{"formula": "GeSi9", "sg": "R3m", "xc": "PET-OMAD-S (machine-learned potential)", "Voigt–Reuss–Hill shear modulus [GPa]": 49.44, "Hill-averaged Young's modulus [GPa]": 124.4, "c11 [GPa]": 159.1, "c12 [GPa]": 53.47, "c13 [GPa]": 44.56, "c33 [GPa]": 167.3}
{"formula": "In₂GaNAs₂", "sg": "P3m1, #156", "xc": "RPBE", "average DOS within approximately ±0.2 eV of the Fermi level [states/eV per atom]": 0.113}
{"formula": "lithium aluminate (LiAlO₂)", "sg": "P3m1, #156", "xc": "PBE", "mean atomic volume [Å3/atom]": 10.3, "observed": "LiAlO2 (P41212): volume = 10.52 Å³/atom (diffraction)"}
{"formula": "Na₆CdBr₈", "sg": "Fm3̄m, #225", "xc": "HSE06", "theoretical min. direct gap [eV]": 4.676}